{"compound": "CsF₃", "space_group": "I4̄2d, no. 122", "system": "treated as non-magnetic", "method": "r²SCAN", "mean atomic volume [Å³/atom]": 26.6}
{"compound": "Co₂Fe₃Y", "space_group": "P6/mmm, no. 191", "method": "GGA-PBE", "mean atomic volume [Å³/atom]": 14.4}
{"compound": "P₂S₄U₃", "space_group": "Pmmn, no. 59", "method": "r²SCAN", "mean atomic volume [Å³/atom]": 20.4}
{"compound": "cubic CoF₆Zr", "method": "r²SCAN", "mean atomic volume [Å³/atom]": 16.4, "lab value": "volume 15.93 Å³/atom (diffraction)"}
{"compound": "Al₇Ba₃", "space_group": "Cmcm, no. 63", "method": "r²SCAN", "mean atomic volume [Å³/atom]": 29.5}
{"compound": "pyrite-type O₂Pt", "method": "r²SCAN+rVV10", "mean atomic volume [Å³/atom]": 9.8}
{"compound": "AuBi₃Gd₄", "space_group": "Pm3̄m, no. 221", "method": "r²SCAN", "mean atomic volume [Å³/atom]": 31.3}
{"compound": "Cs3Br2Cl", "space_group": "Immm", "method": "GGA-PBE", "mean atomic volume [Å³/atom]": 48.4}